First-principles data

Calculations on IrLi2NaH6 (P-3m1, no. 164) with hybrid DFT (HSE06) yield a computed min. direct gap of 4.737 eV.
Calculations on YYbLi2F8 (I-4, no. 82) with r2SCAN0 (remark: 4f levels left out) yield a computed min. direct gap of 11.59 eV.
Calculations on AlInNa2S4 (I-4, no. 82) (on the lattice of Na2InAlSe4) with hybrid DFT (HSE06) yield a computed min. direct gap of 3.386 eV.
Calculations on MgSc2S4 (magnesium scandium sulfide) (Fd-3m, no. 227) (+3% uniaxial strain along [001], other dimensions held) with DFT (PBEsol) yield a computed min. direct gap of 1.472 eV. Experimentally, unstrained MgSc2S4 (Fd-3m) has a band gap of 3.0 eV (powder, 300 K, optical).
Calculations on SnGeO4 (Cmmm, no. 65) with vdW-DF-C09 yield a computed min. direct gap of 0.752 eV.
Calculations on MgPb4SeTe4 (I4/mmm, no. 139) (on the lattice of Pb4CdSeTe4) with hybrid DFT (HSE06) yield a computed min. direct gap of 1.404 eV and a median optical transition energy E_med of 2.669 eV.
Calculations on AsFBr2 (Cm, no. 8) with DD-RSH-CAM yield a computed min. direct gap of 5.213 eV.
Calculations on C7H8S (P21) with HSE06+D3(BJ) yield a computed min. direct gap of 4.750 eV.
With hybrid DFT (HSE06), we obtain for Mg2PN3 (Cmc21, no. 36) (+2.4% biaxial strain in the (100) plane) a computed min. direct gap of 5.747 eV, an orientationally averaged effective hole mass (harmonic average) of 1.134 m₀ and a ⟨σ∥⟩ (tension positive) of 7.261 GPa.
With DD-r2SCANH, we obtain for Zn2MgO3 (P-3m1, no. 164) (+0.8% biaxial strain in the (0001) plane) a computed min. direct gap of 4.156 eV. When Zn2MgO3 (alloy, P63mc) is measured, the band gap is 3.99 eV (film, optical transmission).
Calculations on FeSeO (P21/c, no. 14) (-2.4% biaxial strain in the (100) plane) with DFT (PBEsol) yield a computed min. direct gap of 0.650 eV.
Calculations on Li2SiF6 (P321) (on the lattice of Li2GeF6) with hybrid DFT (HSE06) yield a computed min. direct gap of 10.62 eV.
With HSE06@PBE, we obtain for WIn6O12 (R-3, no. 148) a computed min. direct gap of 3.653 eV.
Calculations on Rb2Pt4SeS5 (Cm) with r2SCANh yield a computed min. direct gap of 2.050 eV.
Calculations on CdI2-type silicon(IV) sulfide (P-3m1, no. 164) (+4.5% shear strain between [0001] and [11-20]) with r2SCANh yield a computed min. direct gap of 2.903 eV.
Calculations on Mg2Pb3S5 (I4/mmm, no. 139) with vdW-DF2 yield a computed min. direct gap of 0.844 eV.
With hybrid DFT (HSE06), we obtain for In2Ba3As2P2 (Cm, no. 8) (-0.75% biaxial strain in the (001) plane) a computed min. direct gap of 1.036 eV, an E(ε) − E(0) of 1.054 meV/atom and a ⟨σ∥⟩ (tension positive) of -0.620 GPa.
Calculations on In2Sr3O6 (I4/mmm, no. 139) (+0.75% biaxial strain in the (001) plane) with DFT (PBEsol) yield a computed min. direct gap of 1.568 eV.
With DFT (PBEsol), we obtain for TiBa2OS3 (Immm, no. 71) (on the lattice of Ba2HfOS3) a computed min. direct gap of 0.824 eV.
Calculations on C22H24S2 (P-1, no. 2) (at 1.5 GPa) with SOGGA yield a computed min. direct gap of 2.624 eV.
With DFT (r2SCAN), we obtain for MoLi3O3H3 (R3, no. 146) a computed min. direct gap of 3.297 eV.
With DFT (PBEsol), we obtain for Al4Ga3As4Sb3 (R3m, no. 160) a computed min. direct gap of 0.431 eV.
Calculations on C8H8O2Te2 (P-1) (at 1.5 GPa) with HSE06+D3(BJ) (remark: doubtful) yield a computed min. direct gap of 0.565 eV.
With DFT (LDA), we obtain for C10H8Br2Fe (P21) a computed min. direct gap of 2.704 eV.